Simulation summary

HSE06 run on monoclinic CSi7 (#12), (100) facet, t_film = 11.2 Å finished: D(E) averaged from about 0.2 eV below to about 0.2 eV above EF = 0.262 states/eV per atom
r2SCAN run on Ag4CuIn3 (P3m1) finished: calculated E_gap = 0.00 eV
HSEsol run on tetragonal intermetallic CaPt2Ga2 (#139), (100) facet, t_film = 6.1 Å (remark: doubtful: it includes the strain energy of another functional's geometry) finished: surface energy γ = 1.14 J/m2
r²SCANh run on wurtzite gallium monophosphide (#186), Bi_{Ga}, Bi doping level: 4.17% finished: calculated maximum bandgap in the neighbourhood of the Fermi energy = 1.391 eV, calculated highest occupied to lowest unoccupied eigenvalue gap = 1.391 eV; vs expt.: GaP (P63mc): band gap 2.19 eV (nanostructure, film, 10 K, photoluminescence excitation)
r²SCAN+rVV10 run on orthorhombic Fe2LaPN (#63), (100) facet, t_film = 7.5 Å finished: vacuum work function = 3.62 eV
PBEsol run on orthorhombic intermetallic Ti2WCuAl8 (#38), Fe_{Al} (next to 8 Al, 1 Cu, 2 Ti and 1 W), 1 in every 24 substituted finished: D(E) averaged from about 0.4 eV below to about 0.4 eV above EF = 0.446 states/eV per atom, spin polarization P close to the Fermi level = -6.97 %, total magnetic moment per cell = 1.322 μB, largest local spin magnetic moment μ_spin = 1.420 μB
HSE06 run on triclinic lead tin sulfide (Pb3SnS4) (#2), S_{Sn} (q = 0), 32-site supercell, all Δμ = 0 relative to the elemental phases (remark: doubtful) finished: energy of formation = 1.40 eV
MN15-L run on HgP2 (Pna21) finished: calculated maximum bandgap in the neighbourhood of the Fermi energy = 1.568 eV, calculated highest occupied to lowest unoccupied eigenvalue gap = 1.568 eV
DD-RSH-CAM run on half-Heusler PtTiGe finished: calculated maximum bandgap in the neighbourhood of the Fermi energy = 1.331 eV, calculated highest occupied to lowest unoccupied eigenvalue gap = 1.331 eV
PBEsol run on orthorhombic calcium silver germanide (CaAgGe2) (#62) finished: lowest zone-center optical phonon frequency (negative if imaginary) = 31.62 1/cm
MACE-MPA-0 (machine-learned potential) run on hexagonal vanadium iron antimonide (VFeSb) (#194), (11-20) facet, t_film = 8.7 Å finished: surface energy γ = 0.60 J/m2
HSE06 run on rhombohedral potassium lithium arsenide (K5LiAs2) (#166) (remark: doubtful) finished: direction-averaged hole mass mh (harmonic mean) = 5.258 m_0
HISS run on rhombohedral magnesium scandium molybdenum oxide (MgSc2MoO6) (#146), Sc_{Mo} (q = 0), cell size N_atoms = 40 finished: calculated maximum bandgap in the neighbourhood of the Fermi energy = 1.981 eV, calculated highest occupied to lowest unoccupied eigenvalue gap = 0.000 eV, total magnetic moment per cell = 5 μB, largest local spin magnetic moment μ_spin = 1.037 μB
PBEsol run on YPd2Si2 (I4/mmm), Pt substituting for Pd, 25% Pt finished: D(E) averaged from about 0.4 eV below to about 0.4 eV above EF = 0.513 states/eV per atom
r2SCAN run on rhombohedral intermetallic NbW7 (#166), Nb_{W} (q = 0) (site 2 of 3), cell size N_atoms = 32 finished: mean radial shift ⟨Δr⟩ of the defect's first neighbours (negative if inward) = 0.015 angstrom, largest displacement of a host atom = 0.016 angstrom
r2SCAN run on cubic intermetallic RhNiCuZn (#216), (110) facet, t_film = 6.1 Å finished: magnetization M = 0.19 μ_B/atom